Sc6HfZrO2 (Cm) | DFT-r2SCAN | lattice parameter a 10.31 Å | b lattice parameter 6.465 Å | c lattice constant 5.713 Å | ρ_calc 4.983 g/cm³ | mean nearest-neighbor separation 2.310 Å | β (conventional cell) 90.02 degrees
Pb7S5Se2 (R-3m), at 4 GPa | DFT-r2SCAN | lattice parameter a 4.178 Å | c lattice constant 71.60 Å | ρ_calc 8.139 g/cm³ | mean nearest-neighbor separation 2.948 Å | shortest center-to-vertex distance in the S coordination polyhedron 2.930 Å | first-shell S bond distance (max.) 2.934 Å
Cd2 S1 Te1 (No. 26) | DFT-PBEsol | lattice parameter a 4.361 Å | b lattice parameter 7.524 Å | c lattice constant 7.120 Å | ρ_calc 5.465 g/cm³ | mean nearest-neighbor separation 2.604 Å
Bi1 N1 Ni1 O1 (No. 129), pressure: 3 GPa | DFT-r2SCAN | lattice parameter a 3.741 Å | c lattice constant 7.496 Å | ρ_calc 9.424 g/cm³ | mean nearest-neighbor separation 2.121 Å | shortest center-to-vertex distance in the Bi coordination polyhedron 2.288 Å | first-shell Bi bond distance (max.) 2.288 Å
Ag7 Pt3 (No. 12), ε_biax = +0.75% in the (001) plane | DFT-r2SCAN | lattice parameter a 14.66 Å | b lattice parameter 4.089 Å | c lattice constant 5.682 Å | ρ_calc 13.38 g/cm³ | mean nearest-neighbor separation 2.830 Å | shortest center-to-vertex distance in the Pt coordination polyhedron 2.818 Å
Ga3 Pt4 Y2 Zn1 (No. 115) | DFT-r2SCAN | lattice parameter a 4.069 Å | c lattice constant 10.99 Å | ρ_calc 11.25 g/cm³ | mean nearest-neighbor separation 2.615 Å | shortest center-to-vertex distance in the Y coordination polyhedron 3.090 Å | first-shell Y bond distance (max.) 3.454 Å
B1 Ga1 Ir2 (No. 63) | DFT-r2SCAN | lattice parameter a 2.868 Å | b lattice parameter 12.31 Å | c lattice constant 5.634 Å | ρ_calc 15.52 g/cm³ | mean nearest-neighbor separation 2.311 Å
AgNi2IO6 (R3), +2% biaxial strain in the (0001) plane | DFT-HSE06 (remark: not the ground state) | lattice parameter a 5.366 Å | c lattice constant 14.31 Å | ρ_calc 6.258 g/cm³ | mean nearest-neighbor separation 1.966 Å | shortest center-to-vertex distance in the Ni coordination polyhedron 2.040 Å | first-shell Ni bond distance (max.) 2.223 Å
Ge2 Ni1 (No. 64) | DFT-r2SCAN | lattice parameter a 10.83 Å | b lattice parameter 5.736 Å | c lattice constant 5.724 Å | ρ_calc 7.617 g/cm³ | mean nearest-neighbor separation 2.483 Å | shortest center-to-vertex distance in the Ge coordination polyhedron 2.479 Å [lab value: a = 10.83, b = 5.763, c = 5.762 Å (on the paper's own axes)]
Cr1 Nb1 Si6 Ta4 (No. 10) | DFT-r2SCAN (remark: doubtful: two programs disagree under PBEsol) | lattice parameter a 6.204 Å | β (conventional cell) 90.70 degrees
Li4HF3 (Pm-3m) | DFT-HSE06 | lattice parameter a 4.012 Å | ρ_calc 2.205 g/cm³ | mean nearest-neighbor separation 2.006 Å
Ni1 S6 Ti3 (No. 148) | DFT-r2SCAN | lattice parameter a 5.883 Å | c lattice constant 16.93 Å | ρ_calc 3.874 g/cm³ | mean nearest-neighbor separation 2.388 Å [lab value: a = 5.88, c = 16.98 Å (diffraction)]
Ge4 Hf3 Pd4 Zr1 (No. 6), ε_biax = -0.5% in the (001) plane | DFT-r2SCAN | lattice parameter a 6.631 Å | b lattice parameter 3.920 Å | c lattice constant 7.733 Å | ρ_calc 11.09 g/cm³ | mean nearest-neighbor separation 2.604 Å | shortest center-to-vertex distance in the Hf coordination polyhedron 2.743 Å
C6H10N2O4 (No. 72), pressure: 3 GPa | r2SCAN+D3(BJ) | lattice parameter a 8.134 Å | b lattice parameter 12.06 Å | c lattice constant 6.414 Å | ρ_calc 1.839 g/cm³ | mean nearest-neighbor separation 1.124 Å | shortest center-to-vertex distance in the H coordination polyhedron 1.031 Å [lab value: C6H10N2O4 (Ibam): a = 8.251, b = 12.409, c = 7.026 Å (293 K, diffraction, on the paper's own axes)]
Al3 As4 B3 Sb2 (No. 156) | DFT-r2SCAN | lattice parameter a 3.809 Å | c lattice constant 19.11 Å | ρ_calc 4.541 g/cm³ | mean nearest-neighbor separation 2.291 Å
Ag1 In1 Sb1 (No. 160) | DFT-r2SCAN | lattice parameter a 3.479 Å | c lattice constant 20.54 Å | ρ_calc 7.973 g/cm³ | mean nearest-neighbor separation 2.922 Å
Au3 In1 (No. 139) | DFT-r2SCAN | lattice parameter a 4.177 Å | c lattice constant 8.437 Å | ρ_calc 15.92 g/cm³ | mean nearest-neighbor separation 2.953 Å
F6 Mg1 Mo1 (No. 163) | DFT-HSE06 | lattice parameter a 5.068 Å | c lattice constant 9.518 Å | ρ_calc 3.674 g/cm³ | mean nearest-neighbor separation 1.959 Å | shortest center-to-vertex distance in the F coordination polyhedron 1.953 Å | first-shell F bond distance (max.) 2.001 Å
Al1 Ga1 Ni1 Pt2 Ti1 (No. 25), Pmm2 configuration, 0% heteroatomic pairs | DFT-r2SCAN | lattice parameter a 3.871 Å | b lattice parameter 3.915 Å | c lattice constant 22.46 Å | ρ_calc 11.58 g/cm³ | mean nearest-neighbor separation 2.570 Å
Hf6VSb2 (P-62m), at 1.5 GPa | DFT-r2SCAN | lattice parameter a 7.643 Å | c lattice constant 3.693 Å | ρ_calc 12.13 g/cm³ | mean nearest-neighbor separation 2.816 Å | shortest center-to-vertex distance in the Hf coordination polyhedron 2.617 Å | first-shell Hf bond distance (max.) 3.693 Å
Br1 O2 U1 (No. 63) | rVV10 | lattice parameter a 4.169 Å | b lattice parameter 20.17 Å | c lattice constant 4.023 Å | ρ_calc 6.869 g/cm³ | mean nearest-neighbor separation 2.335 Å | shortest center-to-vertex distance in the Br coordination polyhedron 2.983 Å [lab value: a = 4.106, b = 20.2, c = 3.98 Å (diffraction, on the paper's own axes)]
Al1 Fe2 Ge1 (No. 123), P4/mmm configuration, 67% heteroatomic pairs | DFT-PBEsol | lattice parameter a 3.992 Å | c lattice constant 2.850 Å | ρ_calc 7.727 g/cm³ | mean nearest-neighbor separation 2.452 Å
Lu1 N2 Y1 (No. 164) | DFT-HSE06 | lattice parameter a 3.411 Å | c lattice constant 16.71 Å | ρ_calc 8.635 g/cm³ | mean nearest-neighbor separation 2.410 Å | shortest center-to-vertex distance in the Y coordination polyhedron 2.424 Å | first-shell Y bond distance (max.) 2.426 Å
Pt1 S3 Se3 Sn2 (No. 156) | HSE06+D3 | lattice parameter a 3.687 Å | c lattice constant 17.75 Å | ρ_calc 6.087 g/cm³ | mean nearest-neighbor separation 2.548 Å | shortest center-to-vertex distance in the Pt coordination polyhedron 2.421 Å | first-shell Pt bond distance (max.) 2.480 Å
MgSnPAs (I212121) | DFT-HSE06 | lattice parameter a 5.947 Å | b lattice parameter 6.018 Å | c lattice constant 11.69 Å | ρ_calc 3.950 g/cm³ | mean nearest-neighbor separation 2.551 Å
L12 TiCo3 (No. 221), +0.75% strain applied along the [111] axis | DFT-PBEsol | lattice parameter a 3.554 Å | ρ_calc 8.313 g/cm³ | mean nearest-neighbor separation 2.506 Å | shortest center-to-vertex distance in the Ti coordination polyhedron 2.506 Å | first-shell Ti bond distance (max.) 2.520 Å | mean transverse normal strain -0.080 % [lab value: unstrained TiCo3 (Pm-3m): a = 3.612 Å (295 K)]
Fe1 O6 Ru1 Sr2 (No. 12) | DFT-HSE06 (remark: doubtful: a label or description may not fit the structure that was computed) | lattice parameter a 9.586 Å
Au1 S3 Sn1 Y1 (No. 63), ε_biax = -0.75% in the (001) plane | DFT-r2SCAN | lattice parameter a 4.018 Å | b lattice parameter 14.04 Å | c lattice constant 10.23 Å | ρ_calc 5.760 g/cm³ | mean nearest-neighbor separation 2.518 Å | shortest center-to-vertex distance in the Au coordination polyhedron 2.334 Å
Ga1 Ni1 V1 (No. 194) | DFT-r2SCAN | lattice parameter a 4.118 Å | c lattice constant 5.107 Å | ρ_calc 7.942 g/cm³ | mean nearest-neighbor separation 2.436 Å
Hf2 S5 Sn1 Te1 (No. 156), ε_biax = +4.5% in the (0001) plane | r2SCAN+D3(BJ) | lattice parameter a 3.849 Å | c lattice constant 17.72 Å | ρ_calc 5.578 g/cm³ | mean nearest-neighbor separation 2.624 Å | shortest center-to-vertex distance in the S coordination polyhedron 2.546 Å | first-shell S bond distance (max.) 2.625 Å
Al4 Pt1 Ru3 (No. 166), ε_biax = +0.75% in the (0001) plane | DFT-r2SCAN | lattice parameter a 4.259 Å | c lattice constant 20.64 Å | ρ_calc 9.314 g/cm³ | mean nearest-neighbor separation 2.557 Å | shortest center-to-vertex distance in the Ru coordination polyhedron 2.517 Å | first-shell Ru bond distance (max.) 3.033 Å
Pd6 Si1 (No. 123), pressure: 4 GPa | DFT-r2SCAN | lattice parameter a 3.887 Å | c lattice constant 6.838 Å | ρ_calc 10.71 g/cm³ | mean nearest-neighbor separation 2.499 Å | shortest center-to-vertex distance in the Pd coordination polyhedron 2.399 Å | first-shell Pd bond distance (max.) 2.798 Å